{"compound": "Hf5S6Se4", "space_group": "P-3m1", "system": "P-3m1 order with 20% unlike pairs", "method": "optB88-vdW", "remark": "doubtful: it includes the strain energy of another functional's geometry", "relative energy vs. P3m1 ordering [meV per atom]": -0.067}
{"compound": "Hf3SSe5", "space_group": "R3", "method": "HSE06@PBE", "calculated lowest direct band-gap energy E_dir [eV]": 2.109}
{"compound": "SiP2O7", "space_group": "P63/m", "system": "+2% biaxial strain in the (0001) plane", "method": "DFT-PBEsol", "remark": "doubtful", "hole eff. mass (directional harmonic avg.) [m₀]": 1.820}
{"compound": "wurtzite AlN", "space_group": "P63mc", "observed": "AlN (F-43m): highest zone-centre phonon = 646 cm⁻¹ (film, infrared spectroscopic ellipsometry)", "method": "DFT-r2SCAN", "remark": "without LO-TO splitting", "top zone-centre optical mode [cm^-1]": 739}
{"compound": "rhodium boride Rh5B4", "space_group": "P63/mmc", "system": "-1.5% uniaxial strain along [11-20]", "method": "DFT-r2SCAN", "average Poisson strain [%]": 0.633}
{"compound": "Ta2CoAl", "space_group": "Pmmm", "method": "DFT-PBEsol", "calculated band gap Eg [eV]": 0.0}
{"compound": "scandium indium nitride Sc5In2N7", "space_group": "I4/mmm", "system": "-1.5% uniaxial strain along [001]", "method": "PET-OMat-S (machine-learned potential)", "E_strain [meV per atom]": 2.240, "uniaxial normal stress (compression negative) [GPa]": -4.014}
{"compound": "indium gallium aluminum sulfide InGa2AlS6", "space_group": "R3", "method": "RPBE", "conduction-band effective mass [m₀]": 0.12}
{"compound": "Au2As2S3TeSe2", "space_group": "Cm", "method": "PET-OMAD-S (machine-learned potential)", "frequency of the lowest Γ-point optical mode (negative values denote imaginary frequencies) [cm^-1]": 12.05}
{"compound": "Ti5Co11 intermetallic", "space_group": "P4mm", "method": "AM05", "remark": "doubtful: it includes the strain energy of another functional's geometry", "formation enthalpy [eV atom⁻¹]": -0.2}
{"compound": "PtSSe", "system": "two-dimensional structure", "method": "WC", "remark": "doubtful", "conduction band minimum below the vacuum level [eV]": 4.6}
{"compound": "In4Al2N5Sb", "space_group": "Cm", "method": "PET-MAD-S 1.6 (machine-learned potential)", "remark": "without LO-TO splitting", "top zone-centre optical mode [cm^-1]": 756}
{"compound": "Mo3SnS4Se4", "space_group": "Pmm2", "system": "-1.5% biaxial strain in the (010) plane", "method": "PBE+D3(BJ)", "longest Se–X distance (X = first-shell neighbor) [Å]": 2.707, "out-of-plane strain normal to (010) [%]": 0.984}
{"compound": "rhombohedral AlF3", "system": "+2.25% shear strain between [1-100] and [11-20]", "observed": "unstrained AlF3 (R-3c): band gap = 11.0 eV (approximate value)", "method": "HSE06@PBE", "calculated band gap Eg [eV]": 10.2}
{"compound": "Zr6TiGeO16", "space_group": "C2", "system": "-2.4% biaxial strain in the (001) plane", "method": "SevenNet-l3i5+D3(BJ) (machine-learned potential)", "E_strain [meV per atom]": 6.819, "average in-plane stress (tensile positive) [GPa]": -4.728}
{"compound": "tin lead germanide SnPb6Ge7", "space_group": "C2", "method": "DFT-PBEsol", "average nearest-neighbor distance at the 4-coordinate Pb site [Å]": 2.736}
{"compound": "cubic antiperovskite MgCNi3", "observed": "Debye temperature = 280 K (cubic anti-perovskite)", "method": "DFT (LDA)", "isotropic Poisson ratio (VRH)": 0.354, "polycrystalline longitudinal sound velocity [km s⁻¹]": 6.705, "polycrystalline transverse sound velocity [km s⁻¹]": 3.183, "elastic Debye temperature θD [K]": 487.9}
{"compound": "strontium indium arsenide SrIn2As2", "space_group": "P63/mmc", "method": "DFT-PBEsol", "remark": "without LO-TO splitting", "top zone-centre optical mode [cm^-1]": 205}
{"compound": "LaScBiAlO6", "space_group": "R3", "system": "+5.4% shear strain between [11-20] and [1-100]", "method": "GW (G₀W₀@PBE)", "calculated lowest direct band-gap energy E_dir [eV]": 3.713}
{"compound": "L12 NbZn3", "observed": "volume = 15.22 Å³/atom (diffraction)", "method": "SevenNet-l3i5 (machine-learned potential)", "average volume per atom [Å³ per atom]": 15}
{"compound": "zirconium bromide ZrBr3", "space_group": "P63/mcm", "system": "+2.4% biaxial strain in the (11-20) plane, other dimensions held", "method": "optB88-vdW", "E_strain [meV per atom]": 6.327, "average in-plane stress (tensile positive) [GPa]": 1.212}
{"compound": "BaPI", "space_group": "Cc", "system": "-2.4% biaxial strain in the (100) plane", "method": "DFT-PBEsol", "E_strain [meV per atom]": 1.950, "average in-plane stress (tensile positive) [GPa]": -0.379}
{"compound": "indium silver oxide In3Ag5O4", "space_group": "Cm", "method": "DFT-r2SCAN", "calculated band gap Eg [eV]": 0.0}
{"compound": "Al2NP", "space_group": "P3m1", "method": "PET-OMAD-S+D3(BJ) (machine-learned potential)", "frequency of the lowest Γ-point optical mode (negative values denote imaginary frequencies) [cm^-1]": 82.51}